First-principles data

| formula | space group | case | method | remark | result | measured |
|---|---|---|---|---|---|---|
| strontium zirconium tin oxide Sr2ZrSnO6 | #87 | Zr(Sr)× center, 30-site supercell, all Δμ = 0 relative to the elemental phases | RPBE | doubtful | formation energy 4.0 eV | - |
| tantalum ruthenium nitride TaRuN | #129 | - | DFT (PBE) | - | enthalpy of formation -0.6 eV/atom | - |
| chromium silicon telluride (CrSiTe3) | - | Cr(Si)× center in a sheet, periodic cell with 30 atoms | DFT (PBEsol) | doubtful | valence band maximum below the vacuum level 5.0 eV | - |
| scandium yttrium oxide ScYO3 | #161 | - | DFT-LDA | - | average high-frequency dielectric constant 4.597; direction-averaged n(0) 2.144; birefringence (ne − no) -0.070 | - |
| ordered Cd0.5Zn0.5Se(11-20) | #156 | film thickness 10.5 Å | Stillinger-Weber (force field) | - | E_surf 0.8 J/m^2 | - |
| TiSnS2Se2 | #6 | - | PBE+D3(BJ) | - | enthalpy of formation -0.8 eV/atom | - |
| Si2CGe | Pmn21 | (100) surface, 8.6 Å film | WC | - | computed minimum direct band gap 0.747 eV | - |
| InBTeF4 | #216 | - | DFT (PBE) | doubtful | N(E) within ~0.2 eV of EF 0.105 states/eV per atom | - |
| CuAl2-type chromium diantimonide | #140 | - | DFT (r2SCAN) | - | N(E) within ~0.4 eV of EF 0.570 states/eV per atom; spin polarisation of the electronic states near the Fermi level 14.47 %; maximum local spin moment 2.765 μB | CrSb2 (marcasite, Pnnm): ordered moment 1.94 μB (for Cr, neutron diffraction) |
| ordered In0.5Al0.5P(11-20) | #156 | film thickness 14.0 Å | DFT (PBEsol) | - | computed Eg 1.2 eV | In0.5Al0.5P (zincblende random alloy, F-43m): smallest direct gap 2.6 eV (film, low-temperature optical absorption) |
| BiSb3Se6 | #160 | - | revPBE+D3(BJ) | doubtful: it includes the strain energy of another functional's geometry | enthalpy of formation -0.3 eV/atom | - |
| rock salt lithium bromide | #225 | - | DFT (PBE) | - | enthalpy of formation -1.6 eV/atom | formation enthalpy -350.9 kJ/mol (298 K) |
| Hf2ZrVN4 | Cmmm | - | DFT (PBE) | - | net spin moment 0.1 Bohr magnetons per atom | - |
| ordered Zn0.8Cd0.2S0.8Se0.2 | #8 | - | HSE06@PBE | - | computed Eg 2.6 eV | - |
| Cs2Na2TeS | P4mm | Sb substituting for S, 1 in 4 | PBE+D3(BJ) | doubtful: it includes the strain energy of another functional's geometry | substitution energy E_sub 2.9 eV | - |
| AlN | F-43m | - | DFT (PBE) | doubtful: it includes the strain energy of another functional's geometry | enthalpy of formation -1.4 eV/atom | AlN (P63mc): formation enthalpy -318 kJ/mol (298.15 K) |
| MgSb2O6 | P42/mnm | (100) surface, 4.7 Å film | DFT-LDA | doubtful: it includes the strain energy of another functional's geometry | E_surf 1.6 J/m^2 | - |
| scandium aluminum nitride Sc5AlN6 | #12 | C(N) center (next to 6 Sc), substitution level 1/12 | DFT (PBE) | - | lattice parameter along the a axis 16.39 Å; b-axis length 3.150 Å; c 5.472 Å; ⟨d⟩ from the doped site to its 6 NNs 2.264 Å; relative change in volume per atom 0.944 % | - |
| ordered Bi2S1.5Se1.5 | #12 | two-dimensional (2D) nanosheet, 2-layer slab | PBE+D3 | - | valence band maximum below the vacuum level 5.8 eV | - |
| orthorhombic germanium monosulfide | #62 | two-dimensional (2D) nanosheet, 1L nanosheet | optB88-vdW | - | CBM depth below vacuum 3.2 eV | GeS (Pnma): electron affinity 4.11 eV (photoemission ionisation energy minus band gap) |
| magnesium oxide (MgO) | - | (110) facet, film thickness 14.9 Å | DFT (r2SCAN) | - | valence band maximum below the vacuum level 4.8 eV | MgO (Fm-3m): ionisation energy 6.7 eV (MIES) |
| alpha-Sn | Fd-3m | (001) surface, 10.0 Å film, hydrogen-capped | DFT (PBE) | - | computed minimum direct band gap 0.403 eV | bulk Sn (Fd-3m): band gap 0 eV (at an unstated temperature) |
| KFe2As2 | I4/mmm | - | DFT (PBE) | - | lattice parameter along the a axis 3.742 Å; c 14.22 Å; mass density 5.016 g/cm³; ⟨dNN⟩ 2.553 Å; min. internuclear distance 2.339 Å | a = 3.842 Å |
| cobalt nickel silicide CoNiSi4 | #123 | V(Si)× center, 24-site supercell, all Δμ = 0 relative to the elemental phases | DFT-LDA | doubtful: it includes the strain energy of another functional's geometry | formation energy 2.5 eV | - |
| hexagonal graphite (carbon) | - | two-dimensional (2D) nanosheet, 2-layer slab | DFT-LDA | doubtful: differences from other cells or methods may come from unequal k-meshes, smearings or other settings | cleavage energy Ecl 0.2 J/m^2 | - |
| HfPt3S3Se5 | #6 | - | DFT-LDA | doubtful: the gap is so narrow that the bands may be inverted | electron effective mass 0.42 mₑ | - |
| lanthanum cadmium tin oxide La2CdSnO6 | #14 | - | DFT (PBE) | doubtful | directionally averaged hole effective mass (harmonic mean) 1.046 mₑ | - |
| ordered In0.25Ga0.75Te0.25Se0.75 | #156 | P(Se) center (site 2 of 3), substitution level 1/12 | PBE+D3(BJ) | - | substitution energy E_sub 1.7 eV | - |
| hafnium tetrachloride (HfCl4) | #13 | - | PBE+D3(BJ) | - | average volume per atom 27 Å^3/atom | volume 27.35 Å³/atom (diffraction) |
| WSSe | #187 | V(W)× center (next to 6 S), periodic cell with 24 atoms | hybrid DFT (HSE06) | doubtful | net μ_spin per cell 0.000 μB | - |
| rock salt holmium monosulfide | - | - | revPBE | - | N(E) within ~0.2 eV of EF 2.071 states/eV per atom; average vF 1.209 10⁵ m/s; spin polarisation of the electronic states near the Fermi level -86.65 %; maximum local spin moment 3.459 μB | - |
| Ag2CuSn | Pmn21 | (100) surface, 6.9 Å film | DFT (PBEsol) | - | E_surf 0.8 J/m^2 | - |